Simulation summary

Calculations on CoSnTh (space group P6̄2m) with PET-OMat-S (machine-learned potential) yield an elastic modulus C44 of 60.20 GPa, a VRH Poisson's ratio of 0.306, a longitudinal acoustic velocity (polycrystalline average) of 4.023 km s⁻¹, a polycrystalline transverse sound velocity of 2.128 km s⁻¹ and an elastic Debye temperature θD of 255.7 K. Calculations on ordered PtSe₀.₂₅S₁.₇₅ (space group P3m1) with PBE+D3(BJ) (remark: doubtful: it relaxed to a cell whose proportions differ from the given one's by over 8%) yield an elastic modulus C44 of 46.85 GPa and a VRH Poisson's ratio of 0.196. With MACE-MPA-0 (machine-learned potential), we obtain for Mg₆SeTe₅ (space group P3m1) an elastic modulus C44 of 10.50 GPa. With PET-MAD-S 1.6 (machine-learned potential), we obtain for GaAlB2N4 (space group P3m1) an elastic modulus C44 of 125.4 GPa, a VRH Poisson's ratio of 0.273, an empirical-model Hv of 21.22 GPa, a longitudinal acoustic velocity (polycrystalline average) of 10.22 km s⁻¹, a polycrystalline transverse sound velocity of 5.709 km s⁻¹ and an elastic Debye temperature θD of 931.0 K. With GGA-PBEsol, we obtain for YScN2 (space group P4/mmm) (remark: doubtful) an elastic modulus C44 of 140.6 GPa, a VRH Poisson's ratio of 0.199, a longitudinal acoustic velocity (polycrystalline average) of 8.437 km s⁻¹, a polycrystalline transverse sound velocity of 5.171 km s⁻¹ and an elastic Debye temperature θD of 726.0 K. Calculations on GdYN2 (space group P4/mmm) with PET-OMat-S (machine-learned potential) yield an elastic modulus C44 of 109.8 GPa. As measured, ScAlO3 (Pnma) has a longitudinal speed of sound of 9.25 km/s (polycrystal, bulk density 4.15 g/cm3). As measured, ScAlO3 (perovskite, Pnma) has a transverse speed of sound of 5.72 km/s (isotropic aggregate). Calculations on scandium orthoaluminate (space group R32) with MACE-MPA-0 (machine-learned potential) yield an elastic modulus C44 of 88.80 GPa, a maximum zone-centre vibrational frequency of the computational cell of 654.4 cm⁻¹, a VRH Poisson's ratio of 0.281, a longitudinal acoustic velocity (polycrystalline average) of 9.112 km s⁻¹, a polycrystalline transverse sound velocity of 5.029 km s⁻¹ and an elastic Debye temperature θD of 766.1 K. Calculations on ordered Cd₀.₅Hg₀.₅Te₀.₃₇₅S₀.₁₂₅Se₀.₅ (space group R3m) with Stillinger-Weber (force field) yield an elastic modulus C44 of 19.41 GPa, a maximum zone-centre vibrational frequency of the computational cell of 328.6 cm⁻¹ and a mixing energy relative to CdHgSSe and CdHgTeSe in the R3m structure of 6.368 meV/atom. Calculations on Ti2AuCu (space group P4mm) with PET-OMAD-S (machine-learned potential) yield an elastic modulus C44 of 96.12 GPa, a VRH Poisson's ratio of 0.296, a longitudinal acoustic velocity (polycrystalline average) of 4.847 km s⁻¹, a polycrystalline transverse sound velocity of 2.609 km s⁻¹ and an elastic Debye temperature θD of 350.8 K. With MACE-MPA-0 (machine-learned potential), we obtain for ordered ScIn₀.₅Ga₀.₅O₃ (space group P3̄m1) an elastic modulus C44 of 64.26 GPa, a VRH Poisson's ratio of 0.370, a longitudinal acoustic velocity (polycrystalline average) of 6.457 km s⁻¹, a polycrystalline transverse sound velocity of 2.929 km s⁻¹ and an elastic Debye temperature θD of 422.5 K. Experiment gives AgGaTe2 (I-42d) a longitudinal speed of sound of 2.99 km/s and a Debye temperature of 212 K (chalcopyrite). With PET-OMat-S (machine-learned potential), we obtain for chalcopyrite silver gallium ditelluride an elastic modulus C44 of 21.52 GPa, a VRH Poisson's ratio of 0.325, a longitudinal acoustic velocity (polycrystalline average) of 3.281 km s⁻¹, a polycrystalline transverse sound velocity of 1.670 km s⁻¹ and an elastic Debye temperature θD of 176.0 K. Calculations on ordered Zn₀.₇₅Cd₀.₂₅Cl₁.₅Br₀.₅ (space group P3m1) with PET-MAD-S 1.6+D3(BJ) (machine-learned potential) yield an elastic modulus C44 of 6.61 GPa and a maximum zone-centre vibrational frequency of the computational cell of 265.1 cm⁻¹. Calculations on Ag₂BaGa (space group R3̄m) with MACE-MPA-0 (machine-learned potential) yield an elastic modulus C44 of 10.76 GPa, a VRH Poisson's ratio of 0.289, a longitudinal acoustic velocity (polycrystalline average) of 2.938 km s⁻¹, a polycrystalline transverse sound velocity of 1.600 km s⁻¹ and an elastic Debye temperature θD of 176.2 K. Calculations on Ge4TeS3 (space group R3m) with GGA-PBEsol yield an elastic modulus C44 of 26.43 GPa, a maximum zone-centre vibrational frequency of the computational cell of 313.4 cm⁻¹, a VRH Poisson's ratio of 0.249, a longitudinal acoustic velocity (polycrystalline average) of 3.658 km s⁻¹, a polycrystalline transverse sound velocity of 2.116 km s⁻¹ and an elastic Debye temperature θD of 247.1 K. In the lab, CoTi (Pm-3m) shows a C44 of 68 GPa (rectangular parallelepiped resonance) and a Debye temperature of 400 K (from elastic constants, quoted from Siethoff). Calculations on CoTi (space group Pm3̄m) with GGA-PBEsol yield an elastic modulus C44 of 65.63 GPa, a highest spin moment of any atom of 0.641 μB, a VRH Poisson's ratio of 0.366, a longitudinal acoustic velocity (polycrystalline average) of 5.958 km s⁻¹, a polycrystalline transverse sound velocity of 2.736 km s⁻¹ and an elastic Debye temperature θD of 394.1 K. Calculations on CuAlHf2O6 (space group R3) with MACE-MPA-0 (machine-learned potential) yield an elastic modulus C44 of 59.35 GPa, a maximum zone-centre vibrational frequency of the computational cell of 668.4 cm⁻¹, a VRH Poisson's ratio of 0.322, a longitudinal acoustic velocity (polycrystalline average) of 5.677 km s⁻¹, a polycrystalline transverse sound velocity of 2.909 km s⁻¹ and an elastic Debye temperature θD of 432.5 K.